Relaxed structures from a DFT study of Pt on Zr's site in HfZrO4 (Cmmm)

They can include metastable forms and reference structures, such as a clean host or a free molecule. Learned potentials proposed many of the starting structures, and made any amorphous part.

A periodic cell (Hf12O48PtZr11, charge +1, net moment 1 μB), relaxed in HSE06 with forces of up to 0.16 eV/Å left:
72
Lattice="6.855 -6.8707 0 -6.855 -6.8707 0 0 0 -9.7154" pbc="T T T"
O -1.341 -10.289 -9.714
Hf 0.003 -6.872 -9.704
O 2.096 -6.872 -9.713
O 4.762 -6.872 -9.714
O -1.34 -3.455 -9.714
Hf 0.002 -0.001 -9.704
O -4.721 -6.872 -9.637
O -2.133 -6.872 -9.626
O -0.014 -12.411 -8.1
Zr 0.002 -10.307 -8.099
O 3.429 -9.029 -8.1
O -3.426 -8.82 -8.1
O 0.017 -8.203 -8.099
Pt -3.43 -6.872 -8.1
Zr 3.43 -6.872 -8.099
O 0.017 -5.54 -8.099
O -3.425 -4.924 -8.1
O 3.429 -4.715 -8.1
Zr 0.002 -3.436 -8.099
O -0.013 -1.333 -8.1
O -4.719 -6.872 -6.571
O -2.131 -6.872 -6.565
Hf -3.425 -10.301 -6.454
O -1.34 -10.29 -6.484
O 1.344 -10.325 -6.485
Hf 0.002 -6.872 -6.494
O 2.097 -6.872 -6.486
O 4.763 -6.872 -6.486
O -1.339 -3.454 -6.484
Hf -3.425 -3.444 -6.454
O 1.344 -3.419 -6.486
Hf 0 -0.001 -6.496
O 0.03 -12.419 -4.871
Zr 0.003 -10.308 -4.862
O -3.428 -8.966 -4.857
O 3.43 -8.988 -4.872
O -0.025 -8.197 -4.87
Zr -3.422 -6.873 -4.865
Zr 3.428 -6.872 -4.863
O -0.025 -5.547 -4.87
O -3.428 -4.779 -4.856
O 3.43 -4.756 -4.872
Zr 0.004 -3.436 -4.862
O 0.03 -1.325 -4.871
Hf -3.426 -10.301 -3.242
O -1.333 -10.324 -3.243
O 1.336 -10.291 -3.241
Hf -6.848 -6.872 -3.243
O -4.745 -6.872 -3.241
O -2.106 -6.872 -3.243
Hf -0.003 -6.872 -3.241
O 2.096 -6.872 -3.242
O 4.763 -6.872 -3.242
O 1.336 -3.454 -3.241
Hf -3.426 -3.443 -3.242
O -1.333 -3.42 -3.243
O 0.028 -12.418 -1.614
Zr 0 -10.307 -1.623
O -3.423 -8.966 -1.627
O 3.428 -8.989 -1.612
O -0.027 -8.196 -1.613
Zr -3.43 -6.872 -1.619
Zr 3.43 -6.872 -1.621
O -0.027 -5.548 -1.613
O -3.423 -4.779 -1.627
O 3.428 -4.756 -1.612
Zr 0 -3.436 -1.622
O 0.028 -1.326 -1.614
Hf -3.427 -10.301 -0.029
O 1.342 -10.325 0
Hf -3.427 -3.444 -0.029
O 1.342 -3.419 0

A periodic cell (Hf12O48PtZr11, charge -1, net moment 1 μB), relaxed in HSE06 with forces of up to 0.19 eV/Å left:
72
Lattice="6.855 -6.8707 0 -6.855 -6.8707 0 0 0 -9.7154" pbc="T T T"
O -2.115 -6.873 -9.681
Hf -0.038 -6.872 -9.702
O -0.021 -12.41 -8.118
Zr 0 -10.307 -8.104
O 3.426 -9.004 -8.106
O -3.428 -8.937 -8.106
O 0.022 -8.206 -8.094
Pt -3.429 -6.874 -8.104
Zr 3.427 -6.873 -8.103
O 0.021 -5.538 -8.094
O -3.427 -4.809 -8.106
O 3.427 -4.741 -8.106
Zr 0 -3.437 -8.105
O -0.02 -1.334 -8.118
Hf -3.423 -10.263 -6.495
O -1.327 -10.295 -6.479
O 1.336 -10.317 -6.491
Hf -6.815 -6.872 -6.509
O -4.742 -6.871 -6.529
Hf 0.003 -6.872 -6.471
O 2.117 -6.872 -6.486
O 4.777 -6.873 -6.495
Hf -3.423 -3.483 -6.494
O -1.327 -3.448 -6.479
O 1.336 -3.429 -6.491
O -1.988 -6.873 -6.31
O 0.014 -12.415 -4.88
Zr 0.014 -10.305 -4.867
O -3.45 -8.984 -4.856
O 3.43 -8.984 -4.879
Zr -3.408 -6.874 -4.896
Zr 3.441 -6.873 -4.873
O -3.449 -4.761 -4.856
O 3.431 -4.761 -4.879
Zr 0.014 -3.439 -4.867
O 0.015 -1.329 -4.88
O 0.062 -8.214 -4.844
O 0.061 -5.53 -4.844
O -1.335 -10.302 -3.262
Hf -6.84 -6.872 -3.254
O -2.086 -6.873 -3.252
O 4.757 -6.873 -3.253
O -1.335 -3.441 -3.262
O 1.334 -10.313 -3.234
Hf 3.427 -10.296 -3.249
O -4.77 -6.872 -3.244
Hf -0.014 -6.872 -3.24
O 2.097 -6.872 -3.244
Hf 3.427 -3.45 -3.248
O 1.334 -3.432 -3.234
O -0.065 -12.401 -1.652
O -0.064 -1.343 -1.652
Zr -0.015 -10.312 -1.629
O -3.405 -8.984 -1.64
O 3.423 -8.985 -1.617
O -0.015 -8.201 -1.615
Zr -3.446 -6.872 -1.599
Zr 3.417 -6.872 -1.625
O -0.016 -5.543 -1.615
O -3.404 -4.76 -1.64
O 3.424 -4.76 -1.617
Zr -0.015 -3.433 -1.629
O -4.87 -6.871 -0.191
Hf -3.433 -10.262 0.001
O -1.336 -10.298 -0.003
O 1.326 -10.32 -0.017
O 2.079 -6.872 -0.001
O 4.735 -6.873 -0.009
Hf 6.851 -6.872 -0.024
Hf -3.433 -3.482 0.001
O -1.336 -3.445 -0.003
O 1.326 -3.424 -0.017

A periodic cell (Hf12O48PtZr11, charge -3, net moment 1 μB), relaxed in HSE06 with forces of up to 0.28 eV/Å left:
72
Lattice="6.855 -6.8707 0 -6.855 -6.8707 0 0 0 -9.7154" pbc="T T T"
O 1.344 -10.31 -9.698
Hf -3.409 -3.526 -9.666
O 1.353 -3.445 -9.695
O -3.167 -9.109 -8.297
O -0.058 -12.398 -8.11
Zr -0.018 -10.303 -8.108
O 3.441 -8.963 -8.082
O 0.009 -8.207 -8.115
Zr 3.417 -6.885 -8.095
O 0.007 -5.54 -8.084
O 3.424 -4.787 -8.063
O -3.383 -4.672 -8.087
Zr -0.022 -3.449 -8.097
O -0.02 -1.332 -8.082
Pt -3.97 -7.536 -7.428
Hf -0.005 -13.708 -6.478
O -1.331 -10.262 -6.477
O 1.312 -10.306 -6.477
Hf -3.432 -10.16 -6.521
Hf -0.056 -6.895 -6.482
O 2.081 -6.893 -6.476
O 4.758 -6.862 -6.473
Hf -3.444 -3.521 -6.499
O -1.318 -3.423 -6.47
O 1.338 -3.434 -6.496
O -2.041 -6.928 -6.311
O -4.935 -6.297 -6.161
Zr -0.013 -10.312 -4.861
Zr 3.414 -6.864 -4.869
O 0.03 -5.531 -4.863
O 3.437 -4.746 -4.908
Zr 0.003 -3.442 -4.865
O 0.036 -1.332 -4.886
O -0.18 -12.387 -4.806
O -3.404 -8.981 -4.774
O 3.423 -8.964 -4.849
O 0.039 -8.213 -4.836
Zr -3.437 -6.846 -4.817
O -3.284 -4.724 -4.796
O 1.357 -10.347 -3.273
O 2.091 -6.865 -3.255
Hf 3.452 -3.468 -3.265
O 1.349 -3.431 -3.258
O -1.309 -10.278 -3.216
Hf -6.841 -6.873 -3.245
O -4.8 -6.871 -3.218
O -2.07 -6.864 -3.219
Hf -0.035 -6.868 -3.239
O 4.751 -6.917 -3.243
Hf -3.397 -3.417 -3.23
O -1.296 -3.413 -3.228
O 3.44 -4.828 -1.681
O -0.025 -12.41 -1.645
Zr 0.06 -10.308 -1.629
O -3.436 -9.047 -1.626
O 3.424 -8.984 -1.607
O 0.095 -8.218 -1.64
Zr 3.414 -6.931 -1.624
O 0.088 -5.516 -1.648
O -3.444 -4.759 -1.625
Zr 0.05 -3.43 -1.622
O -0.058 -1.344 -1.63
Zr -3.439 -6.913 -1.484
O -1.958 -6.843 -0.224
O -1.289 -10.391 -0.057
O -4.873 -6.92 -0.114
Hf -6.838 -6.861 -0.013
Hf -0.034 -6.86 -0.01
O 2.108 -6.853 0
O 4.743 -6.868 -0.007
Hf 3.465 -3.559 -0.041
O -1.303 -3.441 -0.021

A periodic cell (Hf12O48PtZr11, charge +2, net moment 2 μB), relaxed in DD-RSH-CAM with forces of up to 0.16 eV/Å left:
72
Lattice="6.855 -6.8707 0 -6.855 -6.8707 0 0 0 -9.7154" pbc="T T T"
O 1.361 -10.343 -9.706
Hf 0 -6.888 -9.709
O 4.75 -6.873 -9.695
O -1.353 -3.456 -9.702
Hf -0.002 -0.019 -9.698
O -4.725 -6.913 -9.635
O -2.132 -6.911 -9.629
O 0.009 -12.433 -8.081
Zr -0.001 -10.311 -8.103
O 3.415 -9.007 -8.1
O -3.415 -8.901 -8.104
O 0.034 -8.213 -8.1
Pt -3.406 -6.938 -8.116
Zr 3.353 -6.834 -8.122
O 0.008 -5.558 -8.1
O -3.407 -4.967 -8.106
O 3.415 -4.72 -8.104
Zr 0.019 -3.45 -8.101
O -0.022 -1.339 -8.081
O -4.701 -6.91 -6.641
O -2.142 -6.91 -6.555
Hf -3.416 -10.287 -6.476
O -1.321 -10.314 -6.48
O 1.364 -10.339 -6.498
Hf -0.013 -6.889 -6.494
O 2.081 -6.873 -6.472
O 4.697 -6.874 -6.489
Hf 6.679 -6.886 -6.491
O -1.353 -3.459 -6.499
O 1.336 -3.433 -6.481
Hf 3.434 -10.175 -6.395
O 0.038 -12.438 -4.893
Zr 0.006 -10.319 -4.863
O -3.445 -8.93 -4.878
O -0.025 -8.204 -4.859
O -0.047 -5.567 -4.865
O -3.433 -4.771 -4.893
O 3.426 -4.729 -4.87
Zr 0.006 -3.457 -4.865
O 0.022 -1.331 -4.889
O 3.425 -8.955 -4.836
Zr -3.274 -6.858 -4.769
Zr 3.388 -6.809 -4.838
Hf -6.825 -6.882 -3.251
O 4.771 -6.839 -3.259
Hf -3.428 -10.27 -3.244
O -1.325 -10.324 -3.249
O 1.338 -10.318 -3.245
O -4.71 -6.855 -3.246
O -2.083 -6.86 -3.192
Hf 0.037 -6.884 -3.224
O 2.111 -6.838 -3.224
Hf -3.427 -3.478 -3.244
O -1.334 -3.44 -3.25
O 1.326 -3.449 -3.246
O 3.439 -8.955 -1.659
O 0.039 -12.44 -1.612
Zr -0.001 -10.325 -1.625
O -3.425 -8.951 -1.631
O -0.007 -8.211 -1.614
Zr -3.467 -6.859 -1.564
Zr 3.481 -6.807 -1.627
O -0.028 -5.56 -1.608
O -3.424 -4.748 -1.605
O 3.439 -4.727 -1.625
Zr -0.001 -3.452 -1.625
O 0.017 -1.331 -1.619
Hf 3.43 -10.177 -0.096
Hf -3.425 -10.271 -0.019
O -1.322 -10.317 -0.005
O 2.1 -6.872 -0.027
O 1.328 -3.428 -0.009

A periodic cell (Hf12O48PtZr11, charge +1, net moment 1 μB), relaxed in DD-RSH-CAM with forces of up to 0.20 eV/Å left:
72
Lattice="6.855 -6.8707 0 -6.855 -6.8707 0 0 0 -9.7154" pbc="T T T"
O -1.337 -10.286 -9.714
Hf -6.847 -6.871 -9.705
Hf -0.006 -6.872 -9.703
O 2.1 -6.872 -9.714
O 4.757 -6.872 -9.714
O -4.715 -6.872 -9.638
O -2.136 -6.872 -9.64
O -0.019 -12.413 -8.1
Zr 0.002 -10.307 -8.1
O 3.429 -9.038 -8.1
O -3.427 -8.797 -8.1
O 0.022 -8.202 -8.099
Pt -3.42 -6.872 -8.1
Zr 3.428 -6.873 -8.1
O 0.022 -5.541 -8.1
O -3.427 -4.945 -8.1
O 3.429 -4.707 -8.1
Zr 0.001 -3.437 -8.1
O -0.018 -1.331 -8.1
O -4.716 -6.871 -6.563
O -2.137 -6.872 -6.558
O -1.336 -10.287 -6.485
O 1.339 -10.329 -6.485
Hf -6.847 -6.872 -6.495
Hf -0.006 -6.872 -6.496
O 2.101 -6.872 -6.486
O 4.758 -6.872 -6.486
O -1.336 -3.457 -6.484
O 1.34 -3.415 -6.485
Hf -3.425 -10.307 -6.447
Hf -3.425 -3.441 -6.449
O 0.024 -12.419 -4.868
Zr 0.002 -10.307 -4.861
O -3.428 -8.973 -4.853
O 3.429 -8.994 -4.875
O -0.02 -8.195 -4.869
Zr -3.426 -6.872 -4.873
Zr 3.429 -6.873 -4.862
O -0.019 -5.548 -4.869
O -3.428 -4.772 -4.853
O 3.429 -4.752 -4.874
Zr 0.002 -3.437 -4.861
O 0.024 -1.325 -4.868
Hf -3.426 -10.301 -3.241
O -1.328 -10.322 -3.242
O 1.331 -10.292 -3.241
Hf -6.848 -6.872 -3.241
O -4.743 -6.872 -3.24
O -2.11 -6.872 -3.244
Hf -0.004 -6.872 -3.242
O 2.101 -6.872 -3.242
O 4.756 -6.873 -3.242
O 1.331 -3.452 -3.242
Hf -3.426 -3.443 -3.241
O -1.328 -3.421 -3.242
O 0.023 -12.418 -1.615
Zr 0.001 -10.307 -1.622
O -3.425 -8.972 -1.631
O 3.429 -8.993 -1.609
O -0.021 -8.195 -1.615
Zr -3.427 -6.872 -1.611
Zr 3.429 -6.873 -1.621
O -0.02 -5.549 -1.615
O -3.425 -4.772 -1.631
O 3.428 -4.752 -1.61
Zr 0.001 -3.436 -1.622
O 0.023 -1.325 -1.615
O 1.34 -10.328 0
O -1.336 -3.457 0.001
Hf -3.426 -3.44 -0.035
O 1.34 -3.415 0.001
Hf 3.429 -3.436 -0.037

A periodic cell (Hf12O48PtZr11, charge -1, net moment 1 μB), relaxed in DD-RSH-CAM:
72
Lattice="6.855 -6.8707 0 -6.855 -6.8707 0 0 0 -9.7154" pbc="T T T"
O -2.124 -6.873 -9.685
Hf -0.039 -6.872 -9.701
O -0.017 -12.412 -8.117
Zr 0 -10.307 -8.106
O 3.427 -9.008 -8.106
O -3.428 -8.938 -8.106
O 0.017 -8.204 -8.094
Pt -3.428 -6.872 -8.105
Zr 3.427 -6.873 -8.107
O 0.017 -5.541 -8.094
O -3.427 -4.806 -8.106
O 3.427 -4.736 -8.106
Zr 0 -3.437 -8.106
O -0.017 -1.333 -8.117
Hf -3.423 -10.265 -6.492
O -1.323 -10.292 -6.48
O 1.331 -10.319 -6.492
Hf -6.815 -6.872 -6.51
O -4.732 -6.872 -6.526
Hf 0.008 -6.872 -6.47
O 2.127 -6.872 -6.486
O 4.771 -6.872 -6.495
Hf -3.423 -3.48 -6.492
O -1.323 -3.452 -6.48
O 1.331 -3.426 -6.492
O -1.983 -6.872 -6.298
O 0.014 -12.416 -4.883
Zr 0.014 -10.304 -4.867
O -3.448 -8.986 -4.856
O 3.43 -8.987 -4.877
Zr -3.404 -6.873 -4.893
Zr 3.441 -6.873 -4.872
O -3.447 -4.758 -4.856
O 3.431 -4.758 -4.877
Zr 0.014 -3.44 -4.867
O 0.015 -1.329 -4.883
O 0.062 -8.211 -4.842
O 0.061 -5.533 -4.842
O -1.329 -10.302 -3.261
Hf -6.843 -6.872 -3.259
O -2.087 -6.872 -3.251
O 4.751 -6.872 -3.253
O -1.329 -3.442 -3.261
O 1.328 -10.314 -3.235
Hf 3.427 -10.295 -3.247
O -4.769 -6.872 -3.245
Hf -0.011 -6.872 -3.236
O 2.103 -6.872 -3.243
Hf 3.427 -3.45 -3.247
O 1.328 -3.431 -3.235
O -0.063 -12.404 -1.654
O -0.063 -1.34 -1.654
Zr -0.014 -10.311 -1.628
O -3.408 -8.986 -1.639
O 3.424 -8.986 -1.619
O -0.016 -8.199 -1.613
Zr -3.45 -6.872 -1.602
Zr 3.415 -6.872 -1.623
O -0.016 -5.545 -1.613
O -3.407 -4.758 -1.639
O 3.424 -4.758 -1.619
Zr -0.015 -3.433 -1.628
O -4.873 -6.872 -0.201
Hf -3.432 -10.265 -0.003
O -1.332 -10.296 -0.003
O 1.323 -10.324 -0.016
O 2.082 -6.872 -0.001
O 4.729 -6.873 -0.01
Hf 6.846 -6.872 -0.024
Hf -3.432 -3.479 -0.003
O -1.332 -3.448 -0.003
O 1.323 -3.421 -0.016

A periodic cell (Hf12O48PtZr11, charge -2), relaxed in DD-RSH-CAM:
72
Lattice="6.855 -6.8707 0 -6.855 -6.8707 0 0 0 -9.7154" pbc="T T T"
Hf -3.444 -10.256 -9.714
O -1.34 -10.289 -9.709
O -2.119 -6.872 -9.703
Hf -0.06 -6.872 -9.709
O -1.341 -3.455 -9.709
O -0.029 -12.41 -8.125
Zr -0.004 -10.307 -8.107
O -3.432 -8.954 -8.108
O 3.422 -9.003 -8.107
O 0.021 -8.205 -8.089
Pt -3.433 -6.873 -8.108
Zr 3.422 -6.872 -8.107
O 0.02 -5.539 -8.089
O -3.432 -4.791 -8.107
O 3.422 -4.741 -8.107
Zr -0.004 -3.438 -8.107
O -0.028 -1.334 -8.126
Hf -3.42 -10.255 -6.5
O -1.32 -10.283 -6.476
O 1.331 -10.327 -6.504
Hf -6.802 -6.872 -6.504
O -4.745 -6.872 -6.511
Hf 0.054 -6.872 -6.468
O 2.153 -6.872 -6.485
O 4.776 -6.872 -6.499
Hf -3.42 -3.489 -6.5
O -1.32 -3.461 -6.476
O 1.331 -3.418 -6.505
O -1.813 -6.872 -5.992
O 0.004 -12.416 -4.883
Zr 0.029 -10.299 -4.866
O -3.47 -8.997 -4.861
O 3.428 -8.988 -4.877
Zr -3.415 -6.872 -4.917
Zr 3.45 -6.872 -4.862
O 3.428 -4.756 -4.877
O -3.469 -4.747 -4.861
Zr 0.029 -3.445 -4.866
O 0.004 -1.328 -4.884
O 0.168 -8.235 -4.819
O 0.168 -5.509 -4.819
O -1.335 -10.268 -3.281
O -4.776 -6.872 -3.278
Hf -0.041 -6.872 -3.252
O 4.74 -6.873 -3.263
O -1.334 -3.475 -3.281
O 1.325 -10.346 -3.218
Hf 3.423 -10.298 -3.25
Hf -6.82 -6.872 -3.243
O -2.087 -6.872 -3.223
O 2.106 -6.872 -3.236
O 1.325 -3.398 -3.218
Hf 3.422 -3.446 -3.25
O -0.182 -12.379 -1.681
O -0.178 -1.365 -1.679
Zr -0.039 -10.318 -1.632
O -3.395 -8.997 -1.638
O 3.418 -8.988 -1.622
O -0.014 -8.2 -1.615
Zr -3.447 -6.872 -1.58
Zr 3.399 -6.872 -1.639
O -0.014 -5.544 -1.615
O 3.419 -4.756 -1.622
O -3.392 -4.747 -1.639
Zr -0.039 -3.426 -1.632
O -5.056 -6.865 -0.516
O 1.311 -10.332 -0.023
O 2.07 -6.872 0
O 4.694 -6.872 -0.014
Hf 6.791 -6.872 -0.027
Hf -3.444 -3.489 0.001
O 1.311 -3.413 -0.023

A periodic cell (Hf12O48PtZr11, charge -3, net moment 1 μB), relaxed in DD-RSH-CAM with forces of up to 0.10 eV/Å left:
72
Lattice="6.855 -6.8707 0 -6.855 -6.8707 0 0 0 -9.7154" pbc="T T T"
O 1.336 -10.306 -9.701
Hf -3.412 -3.511 -9.67
O 1.349 -3.444 -9.701
O -3.136 -9.156 -8.281
O -0.057 -12.397 -8.108
Zr -0.019 -10.302 -8.109
O 3.436 -8.95 -8.085
O 0.008 -8.204 -8.108
Zr 3.407 -6.883 -8.097
O 0.006 -5.538 -8.087
O 3.414 -4.796 -8.071
O -3.39 -4.643 -8.086
Zr -0.018 -3.444 -8.097
O -0.01 -1.324 -8.074
Pt -3.941 -7.575 -7.42
Hf -0.03 -13.696 -6.468
O -1.319 -10.276 -6.47
O 1.314 -10.306 -6.48
Hf -3.424 -10.187 -6.515
Hf -0.048 -6.884 -6.479
O 2.089 -6.888 -6.473
O 4.74 -6.857 -6.471
Hf -3.438 -3.5 -6.5
O -1.308 -3.426 -6.47
O 1.336 -3.428 -6.497
O -2.022 -6.925 -6.277
O -4.95 -6.37 -6.148
Zr -0.003 -10.305 -4.858
Zr 3.408 -6.864 -4.866
O 0.04 -5.528 -4.857
O 3.438 -4.746 -4.897
Zr 0.008 -3.436 -4.863
O 0.007 -1.329 -4.879
O -0.167 -12.383 -4.803
O -3.416 -8.989 -4.781
O 3.424 -8.96 -4.843
O 0.051 -8.207 -4.837
Zr -3.436 -6.847 -4.824
O -3.317 -4.721 -4.811
Hf -3.404 -10.327 -3.262
O 1.354 -10.346 -3.267
O 2.096 -6.866 -3.251
O 1.344 -3.422 -3.25
O -1.307 -10.271 -3.224
Hf -6.841 -6.873 -3.24
O -4.793 -6.874 -3.215
O -2.079 -6.86 -3.223
Hf -0.033 -6.867 -3.236
O 4.746 -6.911 -3.247
Hf -3.398 -3.425 -3.233
O -1.296 -3.425 -3.234
O 3.445 -4.826 -1.686
O -0.037 -12.408 -1.647
Zr 0.052 -10.307 -1.632
O -3.431 -9.048 -1.622
O 3.429 -8.982 -1.619
O 0.097 -8.215 -1.642
Zr 3.424 -6.927 -1.628
O 0.091 -5.516 -1.646
O -3.438 -4.75 -1.621
Zr 0.039 -3.429 -1.623
O -0.069 -1.345 -1.632
Zr -3.44 -6.907 -1.484
O -1.946 -6.852 -0.253
O -4.89 -6.917 -0.158
O -1.281 -10.394 -0.059
Hf -6.842 -6.861 -0.011
Hf -0.028 -6.861 -0.01
O 2.116 -6.856 -0.008
O 4.734 -6.869 -0.007
Hf 3.464 -3.557 -0.046
O -1.3 -3.433 -0.014

A periodic cell (Hf12O48PtZr11, charge -4), relaxed in DD-RSH-CAM with forces of up to 0.14 eV/Å left:
72
Lattice="6.855 -6.8707 0 -6.855 -6.8707 0 0 0 -9.7154" pbc="T T T"
O 1.327 -10.319 -9.701
O 2.127 -6.865 -9.708
Hf -3.419 -3.517 -9.671
O 1.331 -3.448 -9.703
O -3.307 -9.109 -8.273
O -0.05 -12.411 -8.118
Zr -0.023 -10.319 -8.099
O 3.442 -8.95 -8.09
O 0.014 -8.211 -8.103
Zr 3.465 -6.875 -8.095
O 0.024 -5.544 -8.104
O 3.44 -4.782 -8.069
O -3.396 -4.641 -8.085
Zr -0.041 -3.449 -8.101
O -0.179 -1.36 -8.149
Pt -4.226 -7.63 -7.363
O 1.303 -10.301 -6.478
O -1.34 -10.248 -6.485
Hf -3.469 -10.138 -6.506
Hf -6.819 -6.893 -6.498
Hf 0.028 -6.879 -6.476
O 2.152 -6.874 -6.476
O 4.777 -6.867 -6.468
Hf -3.445 -3.509 -6.493
O 1.307 -3.493 -6.493
O -1.318 -3.444 -6.458
O -1.844 -6.747 -6.109
O -4.96 -6.265 -6.135
Zr -0.026 -10.322 -4.862
Zr -3.403 -6.862 -4.923
Zr 3.453 -6.849 -4.863
O 3.432 -4.742 -4.882
Zr 0.004 -3.469 -4.858
O 0.028 -1.346 -4.877
O -0.18 -12.39 -4.814
O -3.362 -8.994 -4.753
O 3.433 -8.956 -4.845
O 0.102 -8.231 -4.832
O 0.161 -5.52 -4.808
O -3.332 -4.703 -4.802
O 1.341 -10.351 -3.263
Hf -6.809 -6.868 -3.259
O 2.12 -6.885 -3.251
Hf 3.443 -3.463 -3.252
O -1.311 -10.279 -3.214
O -4.778 -6.868 -3.24
O -2.06 -6.874 -3.224
Hf -0.033 -6.883 -3.247
O 4.76 -6.909 -3.236
Hf -3.411 -3.422 -3.238
O -1.304 -3.444 -3.231
O 1.344 -3.402 -3.242
O -0.053 -12.401 -1.66
O 3.426 -4.82 -1.669
Zr 0.044 -10.313 -1.63
O -3.431 -9.046 -1.618
O 3.428 -8.983 -1.609
O 0.114 -8.228 -1.638
Zr 3.41 -6.926 -1.631
O 0.112 -5.528 -1.65
O -3.442 -4.746 -1.628
Zr 0.033 -3.442 -1.625
O -0.072 -1.355 -1.647
Zr -3.426 -6.906 -1.526
O -1.938 -6.857 -0.27
O -4.901 -6.887 -0.219
O -1.301 -10.358 -0.038
Hf -6.842 -6.876 -0.03
Hf -0.024 -6.87 -0.007
O 4.736 -6.837 -0.032
O -1.314 -3.477 -0.031
Hf 3.449 -3.543 -0.029

A periodic cell (Hf12O48PtZr11, charge -2, net moment 2 μB), relaxed in DD-RSH-CAM with forces of up to 0.17 eV/Å left:
72
Lattice="6.855 -6.8707 0 -6.855 -6.8707 0 0 0 -9.7154" pbc="T T T"
Hf -3.426 -10.287 -9.706
Hf -3.426 -3.457 -9.705
O -0.02 -12.41 -8.1
Zr 0.002 -10.307 -8.101
O -3.426 -9.073 -8.1
O 3.429 -8.963 -8.099
O 0.023 -8.205 -8.1
Pt -3.426 -6.872 -8.1
Zr 3.429 -6.872 -8.1
O 0.022 -5.539 -8.1
O 3.429 -4.781 -8.1
O -3.426 -4.671 -8.1
Zr 0.001 -3.437 -8.1
O -0.019 -1.334 -8.1
Hf -3.426 -10.286 -6.494
O -1.321 -10.305 -6.478
O 1.324 -10.309 -6.479
Hf -6.836 -6.872 -6.477
Hf -0.015 -6.872 -6.479
O 2.109 -6.872 -6.479
O 4.75 -6.872 -6.479
Hf -3.426 -3.458 -6.495
O -1.321 -3.438 -6.478
O 1.324 -3.435 -6.479
O -4.851 -6.872 -6.32
O -1.999 -6.872 -6.318
Zr 0.002 -10.307 -4.861
O -3.427 -9 -4.856
O 3.429 -8.975 -4.85
Zr -3.426 -6.872 -4.901
Zr 3.429 -6.872 -4.865
O 3.43 -4.77 -4.85
O -3.427 -4.744 -4.856
Zr 0.001 -3.437 -4.862
O -0.05 -12.403 -4.848
O 0.054 -8.211 -4.848
O 0.054 -5.533 -4.847
O -0.05 -1.341 -4.848
O -1.326 -10.286 -3.242
O 1.329 -10.329 -3.241
Hf 3.429 -10.303 -3.241
Hf -6.834 -6.872 -3.242
O -4.776 -6.872 -3.242
O -2.076 -6.872 -3.243
Hf -0.018 -6.872 -3.241
O 2.106 -6.872 -3.242
O 4.752 -6.872 -3.242
O -1.326 -3.458 -3.242
O 1.329 -3.415 -3.242
Hf 3.429 -3.442 -3.241
O -0.051 -12.403 -1.637
Zr 0.002 -10.307 -1.621
O -3.426 -8.999 -1.627
O 3.429 -8.974 -1.633
O 0.054 -8.212 -1.636
Zr -3.425 -6.872 -1.584
Zr 3.429 -6.872 -1.618
O 0.053 -5.532 -1.636
O 3.429 -4.771 -1.633
O -3.425 -4.745 -1.627
Zr 0.001 -3.437 -1.621
O -0.05 -1.341 -1.637
O -4.852 -6.872 -0.166
O -2.001 -6.873 -0.164
O -1.322 -10.306 -0.006
O 1.325 -10.309 -0.006
Hf -6.837 -6.872 -0.006
Hf -0.016 -6.872 -0.007
O 2.107 -6.872 -0.005
O 4.75 -6.872 -0.005
O -1.322 -3.438 -0.005
O 1.325 -3.435 -0.006

A periodic cell (Hf12O48PtZr11, charge -2, net moment 2 μB), relaxed in HSE06:
72
Lattice="6.855 -6.8707 0 -6.855 -6.8707 0 0 0 -9.7154" pbc="T T T"
Hf -3.426 -10.28 -9.703
Hf -3.426 -3.464 -9.703
O -0.021 -12.408 -8.1
Zr 0.002 -10.307 -8.1
O -3.426 -9.049 -8.1
O 3.429 -8.965 -8.1
O 0.025 -8.207 -8.1
Pt -3.426 -6.872 -8.1
Zr 3.429 -6.872 -8.1
O 0.024 -5.537 -8.1
O 3.429 -4.779 -8.1
O -3.426 -4.696 -8.1
Zr 0.002 -3.437 -8.1
O -0.021 -1.336 -8.1
Hf -3.426 -10.28 -6.497
O -1.326 -10.304 -6.478
O 1.329 -10.311 -6.478
Hf -6.845 -6.872 -6.479
Hf -0.007 -6.872 -6.48
O 2.107 -6.872 -6.478
O 4.751 -6.872 -6.478
Hf -3.426 -3.464 -6.497
O -1.326 -3.44 -6.478
O 1.329 -3.433 -6.478
O -4.854 -6.872 -6.334
O -1.997 -6.872 -6.333
Zr 0.001 -10.307 -4.861
O -3.426 -8.994 -4.857
O 3.429 -8.974 -4.853
Zr -3.426 -6.872 -4.907
Zr 3.429 -6.872 -4.862
O -3.426 -4.75 -4.857
O 3.429 -4.77 -4.853
Zr 0.001 -3.437 -4.861
O -0.051 -12.402 -4.849
O 0.055 -8.213 -4.849
O 0.054 -5.531 -4.849
O -0.051 -1.342 -4.849
O -1.331 -10.283 -3.242
O 1.334 -10.332 -3.242
Hf -6.834 -6.872 -3.242
O -4.775 -6.872 -3.242
O -2.076 -6.872 -3.242
Hf -0.018 -6.872 -3.242
O 2.099 -6.872 -3.242
O 4.76 -6.872 -3.242
O -1.331 -3.461 -3.242
Hf -3.426 -3.432 -3.242
O 1.334 -3.412 -3.242
Hf 3.429 -3.441 -3.242
O -0.051 -12.402 -1.635
Zr 0.002 -10.308 -1.623
O -3.426 -8.994 -1.627
O 3.429 -8.974 -1.631
O 0.054 -8.213 -1.635
Zr -3.426 -6.872 -1.577
Zr 3.429 -6.872 -1.621
O 0.054 -5.531 -1.635
O -3.425 -4.751 -1.627
O 3.429 -4.77 -1.631
Zr 0.002 -3.437 -1.623
O -0.051 -1.342 -1.635
O -4.855 -6.872 -0.151
O -1.997 -6.872 -0.15
O -1.326 -10.304 -0.006
O 1.33 -10.311 -0.006
Hf -6.845 -6.872 -0.004
Hf -0.007 -6.872 -0.005
O 2.107 -6.872 -0.006
O 4.751 -6.872 -0.006
O -1.326 -3.44 -0.006
O 1.329 -3.433 -0.006
